| Compound | Symmetry | Case | Theory | Remark | Result | measured |
|---|---|---|---|---|---|---|
| gamma-TiAl | - | - | PET-MAD-S 1.6 (machine-learned potential) | - | lowest zone-center optical phonon frequency (negative if imaginary) 293.9 1/cm | - |
| wurtzite Si0.5Ge0.5 | P63mc | uniaxial strain ∥ [0001]: -3.6% | PBE | - | a-axis lattice constant 3.974 Å; c-axis length 6.292 Å; density 3.887 g cm⁻³; mean nearest-neighbor separation 2.391 Å; shortest Si–neighbor distance in the first coordination shell 2.391 Å; longest Si bond length in the first coordination shell 2.415 Å | - |
| Ti4ZnGaC2 | P-6m2 | - | PET-OMat-S (machine-learned potential) | - | bulk modulus B_0 122 GPa | - |
| SnPbSSe | - | 2D form | PBE | - | hole effective mass (harmonic mean over directions) 0.200 m0 | - |
| VGe3 | Pm-3n | uniaxial strain ∥ [111]: -0.75% | CHGNet 0.3.0 (machine-learned potential) | - | average volume per atom 17.0 A^3/atom | - |
| B1 PbTe | - | 1 GPa | RPBE | - | average volume per atom 35.6 A^3/atom | PbTe (Fm-3m) at ambient pressure: volume = 33.36 Å³/atom (120 K, diffraction) |
| novgorodovaite (CaCH2O3Cl) | - | - | SevenNet-l3i5 (machine-learned potential) | - | average volume per atom 12.3 A^3/atom | volume = 11.88 Å³/atom (diffraction) |
| ordered Ba0.5Sr0.5TiO3 | R3m | (0001)-plane biaxial strain: -3%, cell clamped out of plane | PBE | - | mean nearest-neighbor separation 2.062 Å; shortest Ti–neighbor distance in the first coordination shell 1.895 Å; longest Ti bond length in the first coordination shell 1.896 Å | - |
| Sc2Ge2Te5 | P-3m1 | (0001) plane strained biaxially by +1.5% | HSE06 | - | theoretical minimum direct energy gap 1.039 eV | - |
| MnP-type CrAs | - | - | PBEsol | - | highest spin magnetic moment among all atomic sites 1.914 μB | ordered moment = 1.7 μB (MnP type, for Cr) |
| thortveitite-type In2Ge2O7 | C2/m | - | PBEsol+D3(BJ) | - | theoretical bandgap 1.70 eV | band gap = 4.43 eV |
| zinc-blende HgSe | - | (111) plane strained biaxially by -2.4% | Stillinger-Weber (force field) | - | average volume per atom 27.4 A^3/atom | unstrained HgSe (F-43m): volume = 27.98 Å³/atom (diffraction) |
| Y2CuGa8 | P4/mmm | uniaxial strain ∥ [100]: -0.5% | r2SCAN | - | c-axis length 10.92 Å; density 6.596 g cm⁻³; mean nearest-neighbor separation 2.752 Å; shortest Cu–neighbor distance in the first coordination shell 2.514 Å; longest Cu bond length in the first coordination shell 2.525 Å; strain averaged over the two transverse directions 0.140 % | - |
| YScTa2O8 | P2 | (001) plane strained biaxially by +1.6% | PBEsol | - | strain energy per atom 4.504 meV atom⁻¹; half-trace of the in-plane stress tensor (compression negative) 3.971 GPa | - |
| ordered Mg0.75Zn0.25O | Pm-3m | - | PBE | - | shear sound speed (polycrystalline) 4.899 km/s; θ_D from elastic constants 756.0 K | - |
| Mg5ZnO6 | P31m | (10-10) plane strained biaxially by +2% | r2SCAN | - | average volume per atom 12.0 A^3/atom | - |
| ordered Si0.5Sn0.5 | C2/m | - | PBEsol | - | Hill-averaged shear modulus G_H 37.93 GPa; polycrystalline Young's modulus (Hill) 94.49 GPa; VRH Poisson's ratio 0.245; estimated Vickers hardness (empirical correlation) 5.728 GPa; longitudinal sound velocity v_l (polycrystalline) 4.961 km/s | - |
| trigonal Cs3Sb2Br9 | - | uniaxial strain ∥ [1-100]: +2% | MACE-MPA-0+D3(BJ) (machine-learned potential) | - | lowest zone-center optical phonon frequency (negative if imaginary) 15.40 1/cm | - |
| LaBiAl2O6 | R32 | - | PBEsol | - | lowest zone-center optical phonon frequency (negative if imaginary) -81.37 1/cm; ε_∞ (isotropic average) 5.911; orientationally averaged refractive index in the long-wavelength limit 2.431; linear birefringence (e-ray index minus o-ray index) 0.031 | - |
| WMo2 | P-3m1 | +2.4% biaxial strain in the (0001) plane | r2SCAN+rVV10 | - | density of states within about 0.2 eV of the Fermi energy 0.519 states/eV per atom; average Fermi velocity 7.559 10⁵ m/s; strain energy per atom 26.73 meV atom⁻¹; half-trace of the in-plane stress tensor (compression negative) 11.08 GPa | - |
| ordered Ba0.5Sr0.5HfO3 | P4/mmm | uniaxial strain ∥ [110]: +2% | RPBE | doubtful | hole effective mass (harmonic mean over directions) 1.334 m0 | - |
| AlN | Fm-3m | - | LDA | - | ΔE relative to the WZ phase 108.7 meV atom⁻¹ | - |
| Na2HCl | R-3m | (0001) plane strained biaxially by -1.6% | r2SCAN | - | strain energy per atom 2.410 meV atom⁻¹; half-trace of the in-plane stress tensor (compression negative) -0.919 GPa | - |
| Ba2TiSnO6 | P4/mmm | - | SCAN | doubtful: it includes the strain energy of another functional's geometry | ΔH_f -2.97 eV/atom | - |
| CuNiO2 | P4/mmm | - | LDA | doubtful | density of states within about 0.2 eV of the Fermi energy 0.785 states/eV per atom; average Fermi velocity 4.400 10⁵ m/s | - |
| Sn2Pb4C3Ge3 | P3m1 | - | LDA | doubtful: it includes the strain energy of another functional's geometry | ΔH_f 0.86 eV/atom | - |
| Zn2PI | P3m1 | - | PBE+D3(BJ) | doubtful | ε_s 11.7 | - |
| Sn2BiTaO6 | Pmm2 | - | r2SCAN+rVV10 | - | average volume per atom 16.1 A^3/atom | - |
| Bi2Te2S | R-3m | (0001) plane strained biaxially by -0.8% | GW (G0W0@PBE) | - | theoretical minimum direct energy gap 0.411 eV | unstrained Bi2Te2S (R-3m): band gap = 0.22 eV (polycrystal, from the Seebeck coefficient against temperature) |
| c-BN | - | - | LDA | - | hole effective mass (harmonic mean over directions) 0.524 m0 | - |
| Rb2Sn2O5 | P4/mmm | - | PBE | - | density of states within about 0.2 eV of the Fermi energy 0.111 states/eV per atom; Hill-averaged shear modulus G_H 35.20 GPa; polycrystalline Young's modulus (Hill) 90.79 GPa; elastic tensor component C11 134.3 GPa; elastic tensor component C12 103.5 GPa; elastic tensor component C13 30.10 GPa | - |
| Fe5Co3Ni2 | P4/mmm | - | EAM (force field) | doubtful: it relaxed to a cell whose proportions differ from the given one's by over 8% | average volume per atom 11.4 A^3/atom | - |